First-principles data

crystal  space group  case  lab value  theory  result
WCu6Sn  P4/mmm  on the lattice of WRh6Sn  -  HSE  computed band gap 0.0 eV
tetragonal LiAlSe2  I4/mcm, tetragonal  -  LiAlSe2 (Pna21): band gap 3.6 eV (powder, optical band gap)  DD-r2SCANH  computed smallest direct gap 4.180 eV
Rb2Cu2TeSe  Amm2  -  -  r²SCAN  lowest optical phonon at the zone centre (negative if imaginary) 18.54 cm⁻¹; mean electronic relative permittivity 4.302; long-wavelength refractive index (mean over directions) 2.074
tetragonal TaNbAu  P4/nmm, tetragonal  with the lattice vectors of TaNbPd  -  r²SCAN  resistivity at 300 K 20 μΩ cm